compound & symmetry & case & experiment & theory & remark & result \\
\hline
Hf4CN3 & Pm-3m & - & - & DFT (r2SCAN) & doubtful & DOS within ~0.4 eV of E$_{F}$ 0.248 states/eV per atom \\
wulfenite (PbMoO4) & I41/a & - & volume = 14.90 Å³/atom (diffraction) & PET-OMAD-S (machine-learned potential) & - & volume per atom 14.7 Å³/atom \\
cubic CdAg & Pm-3m, No. 221 & - & - & PET-OMAD-S (machine-learned potential) & - & Hill-averaged shear modulus G$_{H}$ 16.27 GPa; modulus of elasticity (Hill average) 46.03 GPa; elastic stiffness coefficient c$_{11}$ 90.26 GPa; elastic stiffness coefficient c$_{12}$ 89.83 GPa; elastic stiffness coefficient c$_{44}$ 53.21 GPa; ν (Hill average) 0.415 \\
tetragonal IrPtNiAl$_{3}$ & P4mm, No. 99 & - & - & DFT-PBE & - & volume per atom 13.6 Å³/atom \\
α-Pt$_{2}$Si & - & - & a = 3.933, c = 5.91 Å (α, ZrH2 type, at 34 at.% Si), density = 15.196 g/cm³ (α, ZrH2 type, at 34 at.% Si, X-ray density) & DFT (r2SCAN) & - & lattice parameter a 3.947 Å; unit-cell edge length c 5.959 Å; mass density 14.96 g/cm3; mean distance to the closest neighbouring atom 2.473 Å; shortest Si–neighbor distance in the first coordination shell 2.473 Å; maximum first-shell Si–neighbour separation r$_{max}$ 2.473 Å \\
Na4MgZn3As4 & I-42m & - & - & DFT-PBEsol & - & aggregate compressional wave velocity V$_{P}$ 4.207 km/s; transverse acoustic velocity v$_{T}$ in polycrystalline form 2.409 km/s; Debye temperature Θ$_{D}$ from the average sound velocity 290.8 K \\
monoclinic SrMg$_{2}$Sb$_{2}$ & C2/m, No. 12 & - & - & DFT-PBE & doubtful: the cell isn't fully relaxed & theoretical VBM–CBM gap 1.08 eV \\
tetragonal ordered In$_{0.5}$Ga$_{0.5}$P & P4/mmm, No. 123 & - & - & MACE-MPA-0 (machine-learned potential) & - & volume per atom 19.1 Å³/atom \\
hexagonal ordered Hf$_{0.25}$Ti$_{0.75}$N & P-6m2, No. 187 & - & - & PET-MAD-S 1.6 (machine-learned potential) & - & ΔH$_{f}$ -1.89 eV per atom \\
hexagonal BaAlGa & P-6m2, No. 187 & - & - & DFT-PBE & - & DOS within ~0.2 eV of E$_{F}$ 0.674 states/eV per atom; mean carrier speed at the Fermi energy 3.052 10⁵ m/s; Hill-averaged shear modulus G$_{H}$ 24.41 GPa; modulus of elasticity (Hill average) 59.78 GPa; elastic stiffness coefficient c$_{11}$ 77.92 GPa; elastic stiffness coefficient c$_{12}$ 27.32 GPa \\
TiN & - & - & - & PET-OMAD-S (machine-learned potential) & without LO-TO splitting & ω$_{max}$(Γ) 533 1/cm \\
α-rhombohedral B & - & -3% equibiaxial strain in (0001) & unstrained B (β-rhombohedral, R-3m): electron mass = 4.5 m_e & vdW-DF2 & doubtful & CBM effective mass 0.94 m_e \\